Simulation summary

Calculations on Al [#225] with DFT (r2SCAN) yield a volume per atom of 15.9 Å³ per atom. In the lab, it shows a volume of 16.41 Å³/atom (diffraction).
With DFT (r2SCAN), we obtain for rock-salt ScS [Fm-3m] a magnetic moment of 0.00 μB per atom.
Calculations on double perovskite La2MgRuO6 with DFT (r2SCAN) yield a volume per atom of 12.3 Å³ per atom.
Calculations on BaHg12Cd11O24 [#12] (no spin) with r2SCANh yield a theoretical density of 8.77 g/cm3.